Formula  Space group  Method  Average volume per atom [A^3/atom]  measured
rhombohedral graphite (carbon)  R-3m  GFN1-xTB (tight binding)  8.6  volume 8.74 Å³/atom (diffraction)
Re4Fe2PtNi3  P4mm  MACE-MPA-0 (machine-learned potential)  13.1  -